First-principles data

| formula | space group | system | experiment | functional | remark | result |
|---|---|---|---|---|---|---|
| Au4Zn | R-3m | -2.4% biaxial strain in the (0001) plane | - | GGA-PBE | doubtful | electronic DOS in a window of about ±0.2 eV centered on the Fermi energy 0.279 states/eV per atom; strain energy 12.83 meV/atom |
| BaPTe₃ | P2₁/c | - | - | GGA-PBE | doubtful: it includes the strain energy of another functional's geometry | formation energy from the elements -0.69 eV atom⁻¹ |
| In4SbBi3 | Pmma | +2.25% shear strain between [100] and [001] | - | GGA-PBE | - | mean nearest-neighbor separation 3.106 Å; shortest Sb–neighbor distance in the first coordination shell 3.069 Å; maximum first-shell bond length around antimony 3.071 Å |
| Cs2CdS2O6 | R-3m | at 6 GPa | - | HSE06@PBE | - | theoretical minimum direct band gap 5.541 eV |
| GeS | - | isolated sheet, ε_biax = +2% in plane | - | HSE06@PBE | - | electron affinity 3.04 eV |
| ordered Sn₀.₇₅Ge₀.₂₅S₂ | - | isolated sheet, uniaxial strain ε_xx = +2%, x ∥ shortest lattice vector | - | GGA-PBE | - | m_e* 0.41 m₀ |
| Ba₂OTe | P3m1 | P = 4.5 GPa | - | GGA-PBE | - | ΔV/V -13.88 % |
| WMoS₂Se₂ | Cm | +3.6% [001] uniaxial strain, lateral dimensions fixed | WMoS2Se2 (alloy, P63/mmc): optical gap = 1.74 eV (nanostructure, UV-Vis absorbance) | rVV10 | - | theoretical band gap 0.72 eV |
| W₄AlC₃ | P6₃/mmc | - | - | PET-OMAD-S (machine-learned potential) | - | formation energy from the elements 0.09 eV atom⁻¹ |
| La2NiSnO6 | P21/c | +1.5% biaxial strain in the (001) plane | - | r2SCANh | - | net spin moment 0.20 μB/atom |
| TaTe₂ | R-3m | under uniaxial strain of +3% in the [11-20] direction | unstrained TaTe2 (C2/m): volume = 26.32 Å³/atom (diffraction) | PBE+D3(BJ) | - | average volume per atom 26.4 Å³ per atom |
| ZnSiN₂ | R3m | - | - | GGA-PBEsol | doubtful | average ε_∞ 6.136 |
| Cu₂SiO₄ | I4₁/amd | (001) in-plane biaxial strain of +1.6% | - | LDA | - | electronic DOS in a window of about ±0.4 eV centered on the Fermi energy 0.594 states/eV per atom; highest spin moment of any atom 0.000 μ_B |
| Cs2PtBr6 | Fm-3m | - | - | PET-OMat-S (machine-learned potential) | - | average volume per atom 37.5 Å³ per atom |
| BaPbHf₂O₆ | Pmm2 | - | - | GGA-PBEsol | doubtful | reciprocal of the direction-averaged inverse hole effective mass 1.575 m₀ |
| TiV₃O₈ | Cm | (001) in-plane biaxial strain of -1.2% | - | GGA-PBEsol | - | electronic DOS in a window of about ±0.4 eV centered on the Fermi energy 0.419 states/eV per atom; spin polarisation near the Fermi level 83.95 %; highest spin moment of any atom 1.047 μ_B; strain energy 3.760 meV/atom; average in-plane stress (tensile positive) -4.153 GPa |